First-principles data

Calculations on As1 Rb1 Te2 (R3m) with HSE12s yield a theoretical lowest direct bandgap of 1.644 eV. With revTPSS, we obtain for barium hexafluorostannate (R-3m) (at the lattice parameters of BaIrF6) a theoretical lowest direct bandgap of 5.598 eV. With evGW@r2SCAN, we obtain for Cd2 Mg1 N4 W1 (I-42m) a theoretical lowest direct bandgap of 3.342 eV. With HSE06, we obtain for Bi3 Mg4 Rb1 (P4/mmm) a theoretical lowest direct bandgap of 1.075 eV and a hole conductivity effective mass (directional harmonic mean) of 0.442 m_e. With TASK, we obtain for GeSiO4 (I41md) (+2% uniaxial strain along [110]) a theoretical lowest direct bandgap of 4.984 eV. With HSE06, we obtain for half-Heusler HfCoBi a theoretical lowest direct bandgap of 1.945 eV. With RS-DDH, we obtain for Rb2Cd2SSe2 (C2/m) a theoretical lowest direct bandgap of 2.806 eV. Calculations on Cs1 P1 S1 Se2 (Immm) (uniaxial [100] strain of -0.8%) with HSE06 yield a theoretical lowest direct bandgap of 2.385 eV, a total energy per atom referenced to zero strain of 0.133 meV atom⁻¹ and a uniaxial stress (tension positive) of -0.152 GPa. With TPSS, we obtain for Zn2SeTe (Pmn21) a theoretical lowest direct bandgap of 1.112 eV. Experiment gives ZnSe0.5Te0.5 (alloy, F-43m) a band gap of 2.3 eV. With rev-vdW-DF2, we obtain for Ba1 Rb2 S4 Th1 (P2/m) (at the lattice parameters of Rb2BaThSe4) a theoretical lowest direct bandgap of 2.412 eV. With HSE06, we obtain for Bi1 Cs2 P1 Sr2 (P4mm) ((100)-plane biaxial strain: -1.5%) a theoretical lowest direct bandgap of 1.564 eV. With HISS, we obtain for BaNiO3 (P63mc) a theoretical lowest direct bandgap of 3.756 eV. Calculations on Cs2 O8 S2 Sn1 (R-3m) with LDA yield a theoretical lowest direct bandgap of 3.962 eV. Calculations on Ag2 Ca1 Ge1 S4 (I222) with HSE06 yield a theoretical lowest direct bandgap of 1.605 eV. With vdW-DF-cx, we obtain for Al4 Ga1 N5 (Immm) (-3.6% (001) biaxial strain, out-of-plane dimension fixed) a theoretical lowest direct bandgap of 3.433 eV. With CAM-B3LYP, we obtain for 1T-hafnium diselenide a theoretical lowest direct bandgap of 4.817 eV. In the lab, it shows a smallest direct gap of 2.02 eV (1T, reflectivity).